Computed values

Compound, Space group, Case, experiment, Theory, Remark, Result
Sn3Ag2PtNa3, #36, -, -, r2SCAN, -, density 7.07 g/cm³; energy above competing phases 69 meV/atom; cohesive energy 2.94 eV/atom; states at Fermi level 0.31 per eV per atom
Cd15Na2Si8O32, #2, -, -, r2SCAN, -, volume 13.2 Å³/atom
Ta3B2, P4/mbm, (221) surface, -, r2SCAN, -, surface energy 3.52 J/m2
K2HgSe, Fm-3m, -, -, r2SCANh, -, magnetic moment 0.00 μB/atom
Zn3Ir2Nb2Mg, #122, (213)-oriented surface, -, r2SCAN, may be polar, surface energy 2.05 J/m2
N-diniobium pentoxide, -, -, "Nb2O5 (Pbam): band gap = 3.35 eV (powder, diffuse reflectance)", HSE06, -, calculated band gap 3.19 eV
BeCu4Y, #187, -, -, r2SCAN, -, magnetic moment 0.00 μB/atom
wurtzite beryllium selenide, #186, -, BeSe (F-43m): band gap = 4.2 eV, HSE06, -, calculated band gap 4.12 eV